GFN1-xTB (tight binding) gives bronze-phase TiO2 (uniaxial strain ε = +0.5% along [001]) a V/N of 10.6 A^3/atom. When unstrained TiO2 (P42/mnm) is measured, the volume is 10.39 Å³/atom (300 K, diffraction). vdW-DF-cx+U predicts that CuZn2BS4 in I-4 has a V/N of 16.2 A^3/atom. DFT-LDA predicts that GeSi6C in R3m (uniaxial strain ε = +2.4% along [1-100]) has a V/N of 17.7 A^3/atom. DFT (PBEsol) gives HfTi3C2N2 in I4/mmm a V/N of 10.2 A^3/atom. DFT (r2SCAN) gives Al2Ga2SnAs2Se in C2 a V/N of 24.9 A^3/atom. PET-OMat-S (machine-learned potential) gives the vanadium nickel selenide VNi3Se4 in P-43m a V/N of 20.3 A^3/atom. DFT (r2SCAN) predicts that Y2HfO5 in C2/c has a V/N of 14.1 A^3/atom. PET-MAD-S 1.6 (machine-learned potential) predicts that FrRbK2OBr2 in I4mm has a V/N of 36.2 A^3/atom. Hartree-Fock gives the cadmium lead zinc selenide Cd2Pb2ZnSe5 in R3m a V/N of 34.5 A^3/atom. DFT (r2SCAN) predicts that PtCoO2 delafossite (-1.2% biaxial strain parallel to (0001)) has a V/N of 10.0 A^3/atom. r2SCAN+rVV10 gives Hf4Se7S in Cm a V/N of 25.2 A^3/atom. rVV10 gives Sc3HF2Br3I3 in Cm a V/N of 23.0 A^3/atom. rMS-RPBEl predicts that Rb2Li2Cd2Se3S in C2 has a V/N of 28.5 A^3/atom. hybrid DFT (HSE06) gives GaAl3PSb3 in Cm a V/N of 26.8 A^3/atom. DFT (PBEsol) predicts that the Ca-Sc-Ag compound Ca2ScAg3 in P4/mmm has a V/N of 22.4 A^3/atom. DFT (r2SCAN) predicts that NaInSnF6 in P312 (-0.5% biaxial strain in the (0001) plane) has a V/N of 18.0 A^3/atom. PET-OMat-S (machine-learned potential) predicts that the tin silicide SnSi7 in R3 has a V/N of 19.8 A^3/atom. SevenNet-l3i5 (machine-learned potential) predicts that the zinc telluride ZnTe in P6_3/mmc has a V/N of 24.2 A^3/atom. Measurements on ZnTe (F-43m) find a volume of 28.08 Å³/atom (diffraction). DFT (PBEsol) predicts that Sn3InO in Pm-3m has a V/N of 22.6 A^3/atom. DFT (r2SCAN) gives RuIrGeSi in P4mm a V/N of 13.5 A^3/atom. DFT (PBEsol) gives Ga3P2Sb in I-4m2 (+2.4% biaxial strain parallel to (001)) a V/N of 23.2 A^3/atom. DFT (PBEsol) predicts that the magnesium zinc telluride MgZn5Te6 in Pmm2 has a V/N of 28.8 A^3/atom. MACE-MPA-0 (machine-learned potential) gives the Hf-Fe-Zn compound Hf2FeZn3 in R-3m a V/N of 15.6 A^3/atom. GFN1-xTB (tight binding) gives In5P3AsSb in R3m a V/N of 28.2 A^3/atom. DFT (PBEsol) predicts that HfS2 in Fd-3m has a V/N of 22.0 A^3/atom. PET-OMat-S (machine-learned potential) gives the scandium indium nitride Sc3InN4 in Pm-3m a V/N of 11.9 A^3/atom. PET-OMat-S (machine-learned potential) gives beta-SrCN2 (P = 4 GPa) a V/N of 16.6 A^3/atom. Experiment gives SrCN2 (R-3m) at ambient pressure a volume of 17.12 Å³/atom (293 K, diffraction). HSE06+D3(BJ) predicts that SbTeCl in C2/m has a V/N of 28.9 A^3/atom. PET-MAD-S 1.6 (machine-learned potential) predicts that chalcopyrite CuInSe2 (uniaxial strain ε = +0.8% along [110]) has a V/N of 24.6 A^3/atom. Experimentally, unstrained CuInSe2 (I-42d) has a volume of 24.26 Å³/atom (diffraction). DFT (r2SCAN) predicts that the Sr-Pt-Zn-Cd compound SrPt2ZnCd in I-4m2 has a V/N of 21.2 A^3/atom. PET-OMAD-S (machine-learned potential) predicts that the barium calcium oxide BaCaO2 in P4/mmm has a V/N of 17.8 A^3/atom. PET-OMat-S (machine-learned potential) predicts that Cu2Ge4Sb5As in Cm has a V/N of 27.7 A^3/atom.